- BaAuInAs2 (space group P3m1), -1.5% uniaxial strain along [0001]: rev-vdW-DF2 V/N 27.7 Å3/atom
- NaCdO$_2$ (space group P4/mmm): rSCAN V/N 12.1 Å3/atom
- Mo$_2$NbZrN$_4$ (space group P2/m): r2SCAN meta-GGA V/N 10.7 Å3/atom
- AgRbO (space group I4/mmm), -1% biaxial strain in the (001) plane: r2SCAN meta-GGA V/N 24.0 Å3/atom; vs experimental value: unstrained AgRbO (I4/mmm): volume = 23.74 Å³/atom (diffraction)
- Tl$_2$HgC$_2$ (space group P$\bar{3}$m1): rev-vdW-DF2 V/N 18.8 Å3/atom
- SnZnO$_3$ (space group R32), at 2.5 GPa: r2SCAN meta-GGA V/N 11.2 Å3/atom
- B1 SrSe: PET-OMat-S+D3(BJ) (machine-learned potential) V/N 30.1 Å3/atom; vs experimental value: volume = 30.23 Å³/atom (diffraction)
- CoPd$_2$PtSi$_4$ (space group Pm): MACE-MPA-0 (machine-learned potential) V/N 14.1 Å3/atom
- Y2RuFeSi2 (space group P-4m2): DFT (PBEsol) V/N 18.0 Å3/atom
- GeBi$_4$Te$_7$ (space group P$\bar{3}$m1): GFN1-xTB (tight binding) V/N 28.9 Å3/atom
- Ge$_{15}$C (space group Amm2): SevenNet-0 (machine-learned potential) V/N 21.8 Å3/atom
- CsCuO (space group Cmcm): DFT (PBE) V/N 27.9 Å3/atom; vs experimental value: volume = 25.60 Å³/atom (diffraction)
- CrNaTeS$_4$ (space group P2/m): PET-OMat-S (machine-learned potential) V/N 23.9 Å3/atom
- ordered Ta$_{0.75}$Nb$_{0.25}$Ru (space group Pmmm), at 3 GPa: MACE-MPA-0 (machine-learned potential) V/N 16.0 Å3/atom
- ReMoTe$_4$ (space group P$\bar{6}$m2), at 1 GPa: rVV10 V/N 26.1 Å3/atom
- NbHfSiGe (space group Pmmm): DFT (PBE) V/N 17.3 Å3/atom